Ba2BiSb2 (space group Immm) by r²SCAN+rVV10 -> atomic volume 36.6 Å^3/atom [observed: volume = 36.55 Å³/atom (293 K, diffraction)]
orthorhombic PtPdRaO4 (space group #62) by r²SCAN -> net spin moment 0.00 μB/atom
cubic La3AsBr3 (space group #221) by r²SCAN+rVV10 -> formation enthalpy -1.86 eV per atom
cubic Zn2PtTi (space group #216) by r²SCAN -> r2SCAN superconducting coherence length in the clean limit 618 nm, clean-limit London penetration depth (r2SCAN) 112 nm, λ⟨ω²⟩ (r2SCAN) 106 meV², Allen-Dynes logarithmic average frequency ω_ln calculated with the r2SCAN functional 9.3 meV